compound  symmetry  case  experimental value  theory  remark  volume [Å³/atom]
c-boron nitride  -  -1.2% [110] uniaxial strain  unstrained BN (F-43m): volume = 5.91 Å³/atom (diffraction)  MACE-MPA-0+D3(BJ) (machine-learned potential)  -  5.9
orthorhombic AlSc4In2N7  Imm2  -  -  MACE-MPA-0 (machine-learned potential)  -  11.5
trigonal GeSi2  P-3m1  +2.4% [1-100] uniaxial strain  -  GFN1-xTB (tight binding)  -  23.0
rhombohedral Al2PAs  R3m  (0001) plane strained biaxially by +1.2%  -  GFN1-xTB (tight binding)  -  21.8
corundum-type Mg4Ta2O9  P-3c1  +1.5% biaxial strain in the (11-20) plane  unstrained Mg4Ta2O9 (P-3c1): volume = 10.82 Å³/atom (diffraction)  r2SCAN  -  11.0
rhombohedral AlPtMo3Nb3  R3  -  -  revPBE  -  16.6
monoclinic Al3In2Sc3N8  C2/m  -  -  PET-OMat-S (machine-learned potential)  -  10.9
Na3As-type lithium phosphide  -  (0001) plane strained biaxially by +1%  unstrained Li3P (P63/mmc): volume = 14.63 Å³/atom (167 K, diffraction)  CHGNet 0.3.0 (machine-learned potential)  -  15.1
Na2SnO3  Cmcm  -  -  MACE-MPA-0 (machine-learned potential)  -  15.4
hexagonal Nb3Mn3YGe6  P6mm  -  -  r2SCAN  doubtful  17.4
orthorhombic NiRuGe2  Pmc21  -  -  PET-OMat-S (machine-learned potential)  -  14.3
W2Ta  I4/mmm  -  -  PBEsol  -  16.2
KAsO2  Pbcm  +2% biaxial strain in the (100) plane  unstrained KAsO2 (Pbcm): volume = 18.03 Å³/atom (diffraction)  PBEsol  -  18.5
cubic SnPdCdLi  F-43m  -  -  LDA  -  16.5
tetragonal OsCaO3  I4/mcm  -  -  PBE  -  12.0
tetragonal GaIn3Se4  I-42m  (001) plane strained biaxially by +1%  -  r2SCAN  -  27.7
hexagonal MoWS2Se2  P-6m2  +0.5% [1-100] uniaxial strain  -  GFN1-xTB (tight binding)  doubtful: it relaxed to a cell whose proportions differ from the given one's by over 8%  18.2
Al8Te3Se3S2  P3m1  -  -  PBE+D3(BJ)  -  25.8
rhombohedral ZnFeTe2  R3m  -  -  LDA  not the ground state  25.4
monoclinic Mo4S5Se3  Pm  (001) plane strained biaxially by +1.6%  -  PET-MAD-S 1.6+D3(BJ) (machine-learned potential)  -  19.4
calcite-type scandium borate  -  -  volume = 9.93 Å³/atom (diffraction)  WC  -  9.9
monoclinic Zn2Cd3S3Se2  Cm  -  -  PBEsol  -  23.7
monoclinic Sn3Ge7  Cm  -  -  GFN1-xTB (tight binding)  -  26.5
cubic ZnAc2Ge  Fm-3m  -  -  PBEsol  -  28.2
orthorhombic BTO  -  (001) plane strained biaxially by -2.4%  unstrained BaTiO3 (Amm2): volume = 12.87 Å³/atom (diffraction)  PBE  -  13.2
wurtzite BAs  P63mc  -  BAs (F-43m): volume = 13.63 Å³/atom (diffraction)  GFN1-xTB (tight binding)  -  13.1
monoclinic Ni3MnO4  P2/m  (001) plane strained biaxially by -1%  -  rigid-ion Morse (force field)  -  9.5
hexagonal InZr2B  P63/mmc  -  -  PBEsol  -  19.2
orthorhombic W2VTa  Pmmm  -  -  r2SCAN  -  15.8
Cu2O  Pn-3m  at 6 GPa  Cu2O (Pn-3m) at ambient pressure: volume = 12.97 Å³/atom (diffraction)  PBEsol  -  12.1
tetragonal In5P3Sb2  I-4m2  -  -  r2SCAN  -  29.3
Nb4AsP3  C2  +1.6% biaxial strain in the (001) plane  -  PBEsol  -  16.3